Calculations on a neutral O interstitial in W2Nb2C3 in I4/mmm (35-atom cell) with r²SCAN yield a N(E) within ~0.4 eV of EF of 0.413 states/eV per atom. With DFT-LDA, we obtain for neutral antisite selenium on the tellurium sublattice (SeTe) in Sc2SeTe2 in P-6m2 (35-atom cell) (remark: doubtful) a N(E) within ~0.4 eV of EF of 0.128 states/eV per atom. With GGA-PBEsol, we obtain for a neutral Te vacancy in FeGa2Te4 in P-42m (28-atom cell) (remark: not the ground state) a N(E) within ~0.4 eV of EF of 0.541 states/eV per atom, a DOS spin polarization near EF of -48.07 %, a total spin magnetic moment of the cell of 15.41 μB and a highest spin moment of any atom of 3.053 μB. Calculations on monostrontium ruthenate in Imma with GGA-PBEsol yield a N(E) within ~0.4 eV of EF of 0.529 states/eV per atom, a DOS spin polarization near EF of -21.11 % and a highest spin moment of any atom of 0.948 μB. Measurements on SrRuO3 (Pnma) find an ordered moment of 1.4 μB (for Ru, neutron powder diffraction). Calculations on Bi substituting for W in Ta2WMo2C5 in P3m1 (1 in 4) with rSCAN yield a N(E) within ~0.4 eV of EF of 0.377 states/eV per atom. Calculations on a manganese substitutional on titanium (MnTi) in C54-titanium disilicide (under -3% of biaxial strain in the (010) plane, 1 in 12) with r²SCAN (remark: doubtful: the average over energy may be far from the value at the Fermi level itself, and can even change the other way) yield a N(E) within ~0.4 eV of EF of 0.319 states/eV per atom. Calculations on Sn2CoMn in Fm-3m with vdW-DF (remark: not the ground state) yield a N(E) within ~0.4 eV of EF of 1.179 states/eV per atom, a DOS spin polarization near EF of -40.10 % and a highest spin moment of any atom of 2.663 μB. Calculations on a chlorine substitutional on oxygen (ClO) (next to 1 Ta and 2 W) in WTaO4 in Cmmm (12.5% Cl) with GGA-PBEsol (remark: doubtful: the cells may differ in a second way, such as a distortion that only some of them made, so their differences needn't come from the stated change) yield a N(E) within ~0.4 eV of EF of 0.338 states/eV per atom.